{"compound": "ZnCoMn₂F₈", "space_group": "Immm, no. 71", "method": "DFT-PBE", "largest local moment [μ_B]": 4.18, "saturation magnetisation μ_0M_s [T]": 0.00, "E(lowest non-FM order) − E(FM) [meV per magnetic atom]": -29}
{"compound": "Sc3Ti2Pt3", "space_group": "P63/mcm", "method": "DFT (r2SCAN)", "largest local moment [μ_B]": 0.54, "saturation magnetisation μ_0M_s [T]": 0.18, "absolute value of the spin polarization at E_F [%]": 6, "E(lowest non-FM order) − E(FM) [meV per magnetic atom]": 10}
{"compound": "grattarolaite (Fe₃O₃(PO₄))", "method": "r2SCAN+U", "largest local moment [μ_B]": 3.85, "saturation magnetisation μ_0M_s [T]": 0.00, "E(lowest non-FM order) − E(FM) [meV per magnetic atom]": -171, "measured": "ordered moment 4.14 μB (for Fe, at 4.5 K, by neutron diffraction, on a powder)"}
{"compound": "Li₂Ni₄TeO₈", "space_group": "I4/mmm, no. 139", "method": "r2SCAN+U", "largest local moment [μ_B]": 1.67, "saturation magnetisation μ_0M_s [T]": 0.00, "E(lowest non-FM order) − E(FM) [meV per magnetic atom]": -97}
{"compound": "PbFeF7", "space_group": "C2/c", "method": "r2SCAN+U", "largest local moment [μ_B]": 4.08, "saturation magnetisation μ_0M_s [T]": 0.00, "E(lowest non-FM order) − E(FM) [meV per magnetic atom]": -22.2}
{"compound": "K₃Cr₄F₁₂", "space_group": "P2/c, no. 13", "method": "r2SCAN+U+rVV10", "largest local moment [μ_B]": 3.09, "saturation magnetisation μ_0M_s [T]": 0.65, "E(lowest non-FM order) − E(FM) [meV per magnetic atom]": 11}
{"compound": "Sr₂CoO₃F", "space_group": "P4/nmm, no. 129", "method": "DFT-PBE", "largest local moment [μ_B]": 2.00, "saturation magnetisation μ_0M_s [T]": 0.00, "absolute value of the spin polarization at E_F [%]": 0.0, "E(lowest non-FM order) − E(FM) [meV per magnetic atom]": -81, "measured": "Sr2CoO3F (alloy, I4/mmm): ordered moment 3.18 μB (for Co, 3 K, neutron powder diffraction)"}
{"compound": "Ta3CoTe", "space_group": "Pmmn", "method": "r2SCAN+rVV10", "largest local moment [μ_B]": 0.71, "saturation magnetisation μ_0M_s [T]": 0.00, "absolute value of the spin polarization at E_F [%]": 0.0, "E(lowest non-FM order) − E(FM) [meV per magnetic atom]": -6.1}
{"compound": "nickel tungsten oxide (NiWO₄)", "space_group": "I4₁md, no. 109", "method": "r2SCAN+U", "remark": "the magnetic order is undecided", "largest local moment [μ_B]": 1.69, "saturation magnetisation μ_0M_s [T]": 0.36, "E(lowest non-FM order) − E(FM) [meV per magnetic atom]": 0.0, "measured": "NiWO4 (P2/c): ordered moment 2.25 μB (for Ni, by neutron diffraction, on a single crystal)"}
{"compound": "NiTi2S4", "space_group": "Pm", "method": "DFT (r2SCAN)", "largest local moment [μ_B]": 1.21, "saturation magnetisation μ_0M_s [T]": 0.00, "absolute value of the spin polarization at E_F [%]": 0.0, "E(lowest non-FM order) − E(FM) [meV per magnetic atom]": -4.1}
{"compound": "Mn2Be4As2Te3", "space_group": "I-4m2", "method": "DFT (r2SCAN)", "largest local moment [μ_B]": 3.89, "saturation magnetisation μ_0M_s [T]": 0.00, "E(lowest non-FM order) − E(FM) [meV per magnetic atom]": -471}
{"compound": "CsCoVF₆", "space_group": "Imma, no. 74", "method": "r2SCAN+U", "largest local moment [μ_B]": 2.63, "saturation magnetisation μ_0M_s [T]": 0.08, "E(lowest non-FM order) − E(FM) [meV per magnetic atom]": -8}
{"compound": "thallium iron trichloride (TlFeCl₃)", "space_group": "Cmmm, no. 65", "method": "r2SCAN+U+rVV10", "largest local moment [μ_B]": 3.56, "saturation magnetisation μ_0M_s [T]": 0.00, "E(lowest non-FM order) − E(FM) [meV per magnetic atom]": -70}
{"compound": "Mn₂IrBe₃", "space_group": "P6₃/mmc, no. 194", "method": "DFT (r2SCAN)", "largest local moment [μ_B]": 3.60, "saturation magnetisation μ_0M_s [T]": 0.00, "absolute value of the spin polarization at E_F [%]": 0.0, "E(lowest non-FM order) − E(FM) [meV per magnetic atom]": -253}
{"compound": "Mo2OBr4", "space_group": "C2/m", "method": "r2SCAN+U+rVV10", "largest local moment [μ_B]": 1.34, "saturation magnetisation μ_0M_s [T]": 0.00, "E(lowest non-FM order) − E(FM) [meV per magnetic atom]": -192}
{"compound": "TcMn6Ir6", "space_group": "P4/m", "method": "DFT (r2SCAN)", "largest local moment [μ_B]": 3.48, "saturation magnetisation μ_0M_s [T]": 0.00, "absolute value of the spin polarization at E_F [%]": 0.0, "E(lowest non-FM order) − E(FM) [meV per magnetic atom]": -190}